Calculated properties

When ScN (Fm-3m) is measured, the volume is 11.39 Å³/atom (diffraction). According to GGA-PBE, rock-salt scandium(III) nitride has a cell volume per atom of 11.5 Å^3/atom.

At the MACE-MPA-0 (machine-learned potential) level, Al2SnO5 (Cmcm) shows a cell volume per atom of 11.3 Å^3/atom.

In experiments on unstrained TiN (Fm-3m), the volume is 9.51 Å³/atom (diffraction). At the PET-OMAD-S (machine-learned potential) level, rock-salt TiN (Fm-3m) (+0.8% uniaxial strain along [111]) shows a cell volume per atom of 9.3 Å^3/atom.

According to MACE-MPA-0 (machine-learned potential), SnGeSeTe (R3m) has a cell volume per atom of 28.6 Å^3/atom.

As measured, ScAl3C3 (P63/mmc) has a volume of 11.68 Å³/atom (diffraction). At the r²SCAN level, ScAl3C3 (P6_3/mmc) shows a cell volume per atom of 11.6 Å^3/atom.

Experimentally, NiGe (Pnma) has a volume of 13.40 Å³/atom (diffraction). At the WC level, nickel monogermanide (Pm-3m) shows a cell volume per atom of 12.6 Å^3/atom.

At the GGA-PBE level, Pb3CdSSe3 (R3m) (+1% biaxial strain in the (0001) plane) shows a cell volume per atom of 28.2 Å^3/atom.

At the MACE-MPA-0 (machine-learned potential) level, PbSi9 (C2) shows a cell volume per atom of 17.0 Å^3/atom.

According to PBE+U, Sr5Mn2BiO10 (I4/mmm) has a cell volume per atom of 14.6 Å^3/atom.

At the revPBE level, La2AgGe3Si3 (Amm2) shows a cell volume per atom of 22.5 Å^3/atom.

According to GGA-PBE, Ti2MoAl (Fm-3m) has a cell volume per atom of 16.0 Å^3/atom.

At the GGA-PBE level, ordered Mg0.5Zn0.5S0.5Se0.5 (P3m1) ((0001) in-plane biaxial strain of -1.2%) shows a cell volume per atom of 23.7 Å^3/atom.

According to GGA-PBEsol, BePr3PSe4 (P-43m) has a cell volume per atom of 26.4 Å^3/atom.

According to GGA-PBEsol, ordered In0.2Ga0.8Sb (R3m) (uniaxial strain ∥ [0001]: -0.5%) has a cell volume per atom of 29.7 Å^3/atom.

According to GFN1-xTB (tight binding), ZrPt2Se6 (P-3m1) (remark: doubtful: it relaxed to a cell whose proportions differ from the given one's by over 8%) has a cell volume per atom of 20.2 Å^3/atom.

According to PET-MAD-S 1.6 (machine-learned potential), Hf3MoN4 (Pmn21) (+2.4% uniaxial strain along [001]) has a cell volume per atom of 11.5 Å^3/atom.

At the r²SCAN level, Pt2NiGe2 (Amm2) (at a pressure of 2.5 GPa) shows a cell volume per atom of 14.9 Å^3/atom.

At the rev-vdW-DF2 level, W3NbSe5Te3 (P3m1) shows a cell volume per atom of 22.7 Å^3/atom.

At the GGA-PBE level, LiPtF6 (R-3) (uniaxial strain ∥ [0001]: -0.5%) shows a cell volume per atom of 13.2 Å^3/atom.

At the GGA-PBE level, Hf2CoNi3Si4 (C222) ((001) in-plane biaxial strain of -1.5%) shows a cell volume per atom of 13.4 Å^3/atom.

According to GGA-PBEsol, B2 PdIn (uniaxial strain ∥ [001]: -1%) has a cell volume per atom of 17.1 Å^3/atom.

At the GGA-PBE level, HfGe2SiO8 (Pmmm) shows a cell volume per atom of 10.1 Å^3/atom.

At the GGA-PBEsol level, DyYN2 (P4/mmm) shows a cell volume per atom of 14.2 Å^3/atom.

According to GGA-PBEsol, ThCr2Si2-type BaRh2As2 (I4/mmm) (+2% uniaxial strain along [100]) has a cell volume per atom of 21.0 Å^3/atom.

According to LDA, HfPdTi (Pnma) (at a pressure of 10 GPa) has a cell volume per atom of 16.3 Å^3/atom.

At the GGA-PBEsol level, Pt2WGa (Fm-3m) shows a cell volume per atom of 15.3 Å^3/atom.

At the GFN1-xTB (tight binding) level, ordered MoS1.5Se0.25Te0.25 (Pm) (remark: doubtful: it relaxed to a cell whose proportions differ from the given one's by over 8%) shows a cell volume per atom of 18.3 Å^3/atom.

At the PBE+U level, Na3NiP2O8 (C2/c) shows a cell volume per atom of 11.9 Å^3/atom.

At the SevenNet-0 (machine-learned potential) level, PbLaScO4 (I4mm) (uniaxial strain ∥ [001]: +1.5%) shows a cell volume per atom of 15.3 Å^3/atom.

According to r²SCAN, Ge3Sb4 (P31c) has a cell volume per atom of 31.5 Å^3/atom.

According to GGA-PBEsol, PtNi4Zn5 (C2/m) (-3% uniaxial strain along [100]) has a cell volume per atom of 12.0 Å^3/atom.

According to GGA-PBE, V3Mn2CoC (Fd-3m) has a cell volume per atom of 11.4 Å^3/atom.